Crystal; Symmetry; Case; measured; Functional; Remark; Result
BaSrZr₂O₆; No. 25; -2.4% axial strain in the [001] direction; -; LDA; -; effective mass of electrons 0.47 m0
WMoTe4; -; sheet; -; HSE06@PBE; -; calculated direct band gap 1.675 eV
MoRu; P4/mmm; on the lattice of MoCu; -; LDA; -; "near-Fermi-level density of states (DOS, window half-width ≈ 0.2 eV) 1.129 states/eV per atom; mean Fermi velocity ⟨vF⟩ 5.956 10⁵ m/s"
SnGe₂SiO₈; No. 47; -; -; PBE; -; softest optical mode frequency at q = 0 (negative if unstable) 107.5 cm^-1
Sc2Mn2O7; Fd-3m; -; -; PBE+U; -; largest single-site spin moment (m_max) 3.140 Bohr magnetons
Zr2SnPtSe8; -; sheet, on the lattice of Zr2SnPtS8; -; revPBE; -; conduction band minimum below the vacuum level 4.85 eV
GeSi₃O₈; No. 143; (0001) in-plane biaxial strain of -1%; -; PBEsol; -; mh* (harmonic average over directions) 1.784 m0
W; Im-3m; -; bulk modulus 323.2 GPa (298 K, isothermal); EAM (force field); -; bulk modulus 308 GPa
W₂S₃Se; No. 156; ε_biax = +1% in the (0001) plane, all other strains zero; -; PBEsol; -; calculated band gap 0.78 eV
Al₃PAs₂; No. 44; -; -; GFN1-xTB (tight binding); -; "G_Hill 31.81 GPa; polycrystalline Young's modulus (Hill) 82.60 GPa; Voigt-Reuss-Hill Poisson ratio ν_VRH 0.298; empirically estimated Vickers hardness 4.803 GPa; longitudinal wave speed cL in a polycrystal 5.733 km s⁻¹; polycrystalline transverse sound velocity 3.073 km s⁻¹"
Be₄Se₃S; No. 215; (111) in-plane biaxial strain of -3%; -; PBE; -; "length of lattice vector a 5.025 Å; D_calc 3.998 g cm⁻³; ⟨dNN⟩ 2.139 Å; distance from sulfur to the closest atom in its first coordination shell 2.101 Å; largest S–ligand distance in the first coordination shell 2.146 Å; out-of-plane strain ε⊥ for the (111) orientation 1.181 %"
PtNi₂IrGe₂Si₂; No. 6; -; -; LDA; doubtful: it includes the strain energy of another functional's geometry; ΔHf -0.50 eV per atom
Cs6OCl4; R-3c; +1% uniaxial strain along [0001]; unstrained Cs6OCl4 (R-3c): a = 13.247, c = 16.58 Å (diffraction); PBEsol; -; "length of lattice vector a 13.09 Å; c 16.68 Å; D_calc 3.843 g cm⁻³; ⟨dNN⟩ 3.052 Å; distance from chlorine to the closest atom in its first coordination shell 3.406 Å; largest Cl–ligand distance in the first coordination shell 3.790 Å"
HfNb₃O₈; No. 47; -; -; r2SCAN; -; "D_calc 6.752 g cm⁻³; ⟨dNN⟩ 2.031 Å; length of lattice vector a 3.021 Å; cell length b 6.865 Å; c 6.941 Å; mean distance d_avg of the 6 nearest atoms from the Nb site 2.059 Å"
HfGe₂TiO₈; No. 12; (010) in-plane biaxial strain of +2%; -; HSE06; -; calculated direct band gap 3.074 eV
Pt₄InGa; No. 187; -; -; MACE-MPA-0 (machine-learned potential); -; elastic tensor component C44 13.10 GPa